Simulation summary

crystal & system & experiment & method & volume [Å³/atom] \\
\hline
α-Na$_{2}$MoO$_{4}$ & -0.75% isotropic strain within the (111) plane & unstrained Na2MoO4 (Fd-3m): volume 13.50 Å³/atom (298 K, diffraction) & PET-MAD-S 1.6 (machine-learned potential) & 13.1 \\